First-principles data

Po3 Rb2 in Cc, No. 9, neutral missing Po atom (site 1 of 3), 30-atom supercell by DFT-HSE06 (remark: doubtful) → calculated widest gap near the Fermi level 0.220 eV
Ag1 Cd1 Cu1 Si1 Te4 in I$\bar{4}$, No. 82, substitutional Au on the Cd site, sublattice concentration 1/5 by DFT-HSE06 (remark: doubtful: the k-mesh, or the interpolation on it, may be too coarse) → calculated widest gap near the Fermi level 1.017 eV
BaSrTiSe4 in P21/m, neutral Ba vacancy, 28-atom cell by DFT-r2SCAN → calculated widest gap near the Fermi level 2.023 eV, calculated gap between filled and empty levels 0.000 eV
tetragonal BaO2 in I4/mmm, Be substituting for O, 1 in 32 by WC → calculated widest gap near the Fermi level 1.111 eV, calculated gap between filled and empty levels 0.869 eV
NaMgIrH6 in F-43m, Sn substituting for Ir, 1 in 4 by DFT-HSE06 → calculated widest gap near the Fermi level 2.599 eV, calculated gap between filled and empty levels 0.000 eV
Ag1 C1 N1 O1 in R$\bar{3}$, No. 148, substitutional P on the N site, sublattice concentration 1/6 by HISS (remark: doubtful: the cell isn't fully relaxed) → calculated widest gap near the Fermi level 2.696 eV, calculated gap between filled and empty levels 2.696 eV
SrSiV2O8 in P-3, neutral Cu interstitial, 36-atom cell by DFT-r2SCAN → calculated widest gap near the Fermi level 1.671 eV, calculated gap between filled and empty levels 0.000 eV
Ti3SeO8 in P1, S substituting for O (site 3 of 8), 1 in 24 by ωB97X → calculated widest gap near the Fermi level 7.664 eV, calculated gap between filled and empty levels 7.664 eV
Al6 Ga1 N1 P6 in Cm, No. 8, substitutional Hg on the Al site (site 2 of 6), sublattice concentration 1/18 by DFT-HSE06 → calculated widest gap near the Fermi level 1.188 eV, calculated gap between filled and empty levels 0.000 eV
CdC2O4 in P21/c by DFT-HSE06 → calculated widest gap near the Fermi level 5.241 eV, calculated gap between filled and empty levels 5.241 eV
Br6 Fe1 Zr1 in C2/m, No. 12, substitutional S on the Br site (site 2 of 2), sublattice concentration 1/24 by rVV10 → calculated widest gap near the Fermi level 0.385 eV, calculated gap between filled and empty levels 0.385 eV
K1 La1 O6 Ti2 in C2/m, No. 12, neutral missing O atom (2-fold site), 30-atom supercell by DFT-HSE06 → calculated widest gap near the Fermi level 3.733 eV, calculated gap between filled and empty levels 1.480 eV
chalcopyrite-type zinc tin diphosphide by GW (G0W0 from HSE06) → calculated widest gap near the Fermi level 1.697 eV, calculated gap between filled and empty levels 1.697 eV [experiment: band gap = 1.66 eV]
cobalt(II) fluorosulfate in P$\bar{3}$, No. 147, neutral S self-interstitial, 33-atom supercell by CAM-B3LYP → calculated widest gap near the Fermi level 7.801 eV, calculated gap between filled and empty levels 7.801 eV, net spin moment of the cell 9 μB, largest spin moment on one atom 2.713 μB
Ru3 Sb2 Ti2 in R3m, No. 160, substitutional As on the Sb site (11-fold site), sublattice concentration 1/14 by DFT-HSE06 → calculated widest gap near the Fermi level 1.091 eV, calculated gap between filled and empty levels 1.091 eV
alpha-V2O5 in Pmmn, As substituting for O (1-fold site), 1 in 20 by PBE0-1/3 (remark: doubtful: the k-mesh, or the interpolation on it, may be too coarse) → calculated widest gap near the Fermi level 1.852 eV, calculated gap between filled and empty levels 1.852 eV [experiment: undoped V2O5 (Pmmn): band gap = 2.3 eV]
Al1 Cu2 Ga1 Se4 in I$\bar{4}$2m, No. 121 by TASK → calculated widest gap near the Fermi level 1.132 eV, calculated gap between filled and empty levels 1.132 eV [experiment: CuAl0.5Ga0.5Se2 (alloy): band gap = 2.21 eV (single crystal, 10 K, from A exciton series, wavelength-modulated reflectivity)]
3R-silver indium oxide, substitutional Ru on the Ag site, sublattice concentration 1/7 by mTASK → calculated widest gap near the Fermi level 0.218 eV, calculated gap between filled and empty levels 0.000 eV [experiment: undoped AgInO2 (R-3m): band gap = 2.0 eV]
Cd1 Cl2 F1 K1 in P2$_1$/m, No. 11, neutral missing Cd atom, 30-atom supercell by DFT-PBEsol → calculated widest gap near the Fermi level 2.857 eV, calculated gap between filled and empty levels 2.857 eV
anatase titanium(IV) oxide, substitutional Rh on the Ti site, sublattice concentration 1/10 by vdW-DF2 → calculated widest gap near the Fermi level 1.337 eV, calculated gap between filled and empty levels 0.000 eV [experiment: undoped TiO2 (I41/amd): band gap = 3.4 eV]
In1 O6 Sc3 in Cm, No. 8 by HSEsol → calculated widest gap near the Fermi level 5.103 eV, calculated gap between filled and empty levels 5.103 eV
lithium niobite in P6$_3$/mmc, No. 194, substitutional Br on the O site, sublattice concentration 1/16 by DFT-HSE06 → calculated widest gap near the Fermi level 0.703 eV, calculated gap between filled and empty levels 0.000 eV
La1 O6 Os1 Ra2 in Fm$\bar{3}$m, No. 225, neutral missing O atom, 30-atom supercell by DFT-HSE06 (remark: not the ground state) → calculated widest gap near the Fermi level 1.010 eV, calculated gap between filled and empty levels 0.000 eV, net spin moment of the cell 9 μB, largest spin moment on one atom 1.828 μB
Al1 As1 In5 P5 in Pm, No. 6, neutral missing In atom (site 1 of 5), 24-atom supercell by DFT-HSE06 → calculated widest gap near the Fermi level 0.286 eV, calculated gap between filled and empty levels 0.000 eV